Simulation summary

Calculations on Cu1 W3 in P2/m, No. 10 with PBE yield a ρ_calc of 16.68 g/cm3, an avg. NN distance r_NN of 2.647 Å, a lattice constant a of 5.222 Å, a unit-cell edge length b of 4.392 Å, a length of lattice vector c of 5.464 Å and a conventional unit-cell parameter β of 102.3 deg.
Calculations on a sheet of Sb2SSeI2 (-1.5% biaxial strain in its plane) with r2SCAN+D3(BJ) yield a CBM depth below vacuum of 4.3 eV.
With LDA, we obtain for Hf1 O6 Sr2 Ti1 in Amm2, No. 38 (remark: doubtful: it includes the strain energy of another functional's geometry) a formation enthalpy of -3.6 eV/atom.
With SevenNet-0+D3(BJ) (machine-learned potential), we obtain for Hf2 Se6 Zr1 in P-3m1, No. 164 (+1.6% equibiaxial strain in (0001)) a softest optical mode frequency at q = 0 (negative if unstable) of 18.20 1/cm.
With PBEsol, we obtain for Cl1 H1 Li2 in R-3m, No. 166 a lattice constant a of 3.325 Å, a length of lattice vector c of 15.92 Å, a ρ_calc of 1.645 g/cm3 and an avg. NN distance r_NN of 2.289 Å.
Calculations on As1 Ga3 N2 in P3m1, No. 156 (in the Ga3N2P lattice) with PBEsol (remark: doubtful) yield a density of electronic states g(E) within roughly 0.4 eV on either side of the Fermi level of 0.120 states/eV per atom.
Calculations on Ba2 O6 Ti1 Zr1 in P4/mmm, No. 123 (+0.5% equibiaxial strain in (100)) with rigid-ion Morse (force field) yield a softest optical mode frequency at q = 0 (negative if unstable) of 102.8 1/cm.
With PBE, we obtain for C2 Si1 Ta1 in P6_3mc, No. 186 (under uniaxial strain of +3% in the [1-100] direction) a density of electronic states g(E) within roughly 0.2 eV on either side of the Fermi level of 0.359 states/eV per atom, a total energy per atom referenced to zero strain of 10.91 meV/atom and a uniaxial stress (tension positive) of 9.380 GPa.
Calculations on Ge1 Hf2 Li4 O10 Si1 in P-4m2, No. 115 with PBE yield a formation enthalpy of -2.6 eV/atom.
Calculations on Br1 Ni2 P1 in P3m1, No. 156 (in the Ni2PCl lattice) with PBE yield a density of electronic states g(E) within roughly 0.2 eV on either side of the Fermi level of 0.884 states/eV per atom, an average v_F of 1.920 10⁵ m/s, a spin polarization around the Fermi energy of -50.33 % and a largest atomic spin magnetic moment of 0.635 μB.
With r²SCAN, we obtain for Al3NPSb in Cm (+0.5% uniaxial strain along [100]) a cell volume per atom of 19 A^3/atom.
With PBEsol, we obtain for In3AlP2Sb2 in R3m (-1% uniaxial strain along [11-20]) a mean transverse strain ε_trans of 0.314 %.
Calculations on Au3 Cd1 in Pm-3m, No. 221 with PBEsol yield a density of electronic states g(E) within roughly 0.2 eV on either side of the Fermi level of 0.311 states/eV per atom.
Calculations on Ca2SnS4 in Ama2 with PBE yield a formation enthalpy of -1.3 eV/atom.
With PBE, we obtain for ZrN in P63/mmc (-1% uniaxial strain along [1-100]) a cell volume per atom of 12 A^3/atom. In experiments on unstrained ZrN (Fm-3m), the volume is 11.99 Å³/atom (diffraction).
With PBEsol, we obtain for Ge1 Hf1 Rh1 in P-62m, No. 189 a cell volume per atom of 16 A^3/atom.